Simulation summary

| Formula | Space group | System | Functional | Remark | Result | experiment |
|---|---|---|---|---|---|---|
| MgCu2O3 | Pmmn, orthorhombic | (010) face, 9.5 Å thick layer | PBEsol | - | net magnetic moment μ 0.11 Bohr magnetons per atom | - |
| MgZn2-type ScRu2 | - | Hf incorporated on the Sc sublattice, dopant: Hf, 25% | PBE | - | density of states within about 0.4 eV of the Fermi energy 1.060 states/eV per atom | - |
| TiTa2NbC4 | R3m, rhombohedral | - | PET-OMAD-S (machine-learned potential) | - | bulk modulus 278 GPa | - |
| CaGa2 | P63/mmc, hexagonal | (10-10) face, 15.3 Å thick layer | PBEsol | - | surface energy γ 1.46 J m-2 | - |
| Sn2S3Se | Imm2 | (110) surface, 5.2 Å film | HSE06@PBE | - | theoretical direct band gap 2.089 eV | - |
| YBaCuFeO5 | P4mm, tetragonal | N incorporated on the O sublattice (5-fold site), dopant: N, 10% | PBEsol | - | unit-cell parameter a 3.862 Å; c 7.397 Å; average nearest-neighbor distance at the doped site 1.717 Å; volume change per atom -1.359 % | - |
| CoCuAl | P3m1, trigonal | - | MACE-MPA-0 (machine-learned potential) | - | atomic volume 12.2 Å³/atom | - |
| ordered Sn0.5Ge1.5SiN4 | Pm, monoclinic | neutral missing Ge atom (site 3 of 3), cell size N_atoms = 28 | r2SCAN | doubtful | highest spin moment of any atom 0.702 Bohr magnetons | - |
| Ca2AsH | P4/mmm | neutral H vacancy, 32-atom cell | PBEsol | - | total spin magnetic moment of the cell 1 Bohr magnetons; highest spin moment of any atom 0.030 Bohr magnetons | - |
| ordered Sn0.1Si0.9 | Cm, monoclinic | neutral missing Si atom (site 8 of 9), tin-rich, 30 atoms/cell | PBE | - | defect formation enthalpy ΔHf 3.60 eV | - |
| gold (Au) | - | (111) face, 9.5 Å thick layer | r²SCAN+D3(BJ) | doubtful: it includes the strain energy of another functional's geometry | surface energy γ 1.25 J m-2 | Au (fcc, Fm-3m): mean surface energy 1.4 J/m² |
| SnPtSe4 | P2/m | sheet, 2 layers | PBE+D3(BJ) | - | ionization potential (IP) 5.30 eV | - |
| fluorite CdF2 | Fm-3m | (111) surface, 19.0 Å film | PBEsol | doubtful: it includes the strain energy of another functional's geometry | surface energy γ 0.62 J m-2 | - |
| SnSeS | P1 | sheet, 2 layers | PBE+D3(BJ) | - | mean NN distance 2.625 Å; distance between the outermost atomic planes 9.193 Å; average layer-to-layer distance 5.949 Å | - |
| ordered Mg0.5Zn0.5O | P3m1, trigonal | Cu incorporated on the Zn sublattice, 1 of 9 replaced | HSE06 | doubtful | theoretical maximum gap around the Fermi energy 2.772 eV | Mg0.5Zn0.5O (alloy): band gap 4.5 eV (film) |
| BiSc3Se2S4 | - | 2D form | PBEsol0 | doubtful | CBM depth below vacuum 4.53 eV | - |
| ordered Cd0.5Hg0.25Zn0.25Te | P3m1, trigonal | neutral Hg on the Zn site, vs. pure elements, 32 atoms/cell | PET-MAD-S 1.6+D3(BJ) (machine-learned potential) | - | defect formation enthalpy ΔHf 0.61 eV | - |
| molybdenum monocarbide (MoC) | P63/mmc, hexagonal | (10-10) face, 5.0 Å thick layer | rVV10 | - | workfunction 4.76 eV | MoC (phase not stated): work function 3.8 eV |
| MoPO5 | P4/n, tetragonal | neutral missing Mo atom, cell size N_atoms = 28 | HSE06 | doubtful | theoretical maximum gap around the Fermi energy 1.994 eV | - |
| Rb4PtPdC4 | P-3m1, trigonal | (11-20) face, 8.0 Å thick layer | PBEsol | - | surface energy γ 0.37 J m-2 | - |
| Ca6MnN5 | P63/mcm, hexagonal | - | PBEsol | - | unit-cell parameter a 6.155 Å; c 12.20 Å | a = 6.227, c = 12.312 Å (powder X-ray diffraction) |
| boron nitride (BN) | Cmc21, orthorhombic | Si incorporated on the N sublattice, +1.6% (11-20) epitaxial strain, dopant fraction 1/16 | TPSS | - | total spin magnetic moment of the cell 1 Bohr magnetons; highest spin moment of any atom 0.181 Bohr magnetons | - |
| cuprous oxide (Cu2O) | Pn-3m, cubic | (111) face, 4.9 Å thick layer | PBEsol | - | surface energy γ 0.92 J m-2 | - |
| HfSi2GeO8 | P-1, triclinic | - | LDA | - | atomic volume 9.1 Å³/atom | - |
| CdAs | Pbca, orthorhombic | (010) face, 7.8 Å thick layer | PBE+D3 | - | theoretical electronic band gap 0.71 eV | - |
| Ca2TiGeN4 | I-4 | - | vdW-DF-C09 | - | directional harmonic mean hole mass ⟨1/mh*⟩⁻¹ 1.666 m0; highest Γ-point phonon frequency of the simulation cell 770.1 cm⁻¹; mixing energy relative to CaGeN2 and CaTiN2 in the I-42d structure 37.87 meV atom⁻¹ | - |
| SnTi2O6 | C2, monoclinic | - | MACE-MPA-0 (machine-learned potential) | - | E_f -2.61 eV atom⁻¹ | - |
| ordered Mg0.4Zn0.6O | R-3m, rhombohedral | Cu incorporated on the Zn sublattice (site 2 of 2), 1 of 12 replaced | PBE | - | energy of substitution 1.95 eV | - |
| marcasite-type ruthenium diantimonide | - | (100) face, 9.0 Å thick layer | HSE06 | - | theoretical electronic band gap 0.00 eV | bulk RuSb2 (Pnnm): band gap 0.3 eV (powder, 300 K, thermal activation of conductivity) |
| copper zinc silicon selenide (Cu2ZnSiSe4) | I-4, tetragonal | - | PBE | - | atomic volume 21.9 Å³/atom | - |
| HgTl2C2 | P-3m1, trigonal | Au incorporated on the Hg sublattice, dopant: Au, 25% | rev-vdW-DF2 | - | unit-cell parameter a 3.546 Å; c 8.542 Å; ⟨d⟩ from the doped site to its 6 NNs 2.198 Å; volume change per atom -0.775 % | - |
| AuGa2 | I4/mcm, tetragonal | - | PET-OMAD-S (machine-learned potential) | - | E_f -0.14 eV atom⁻¹ | - |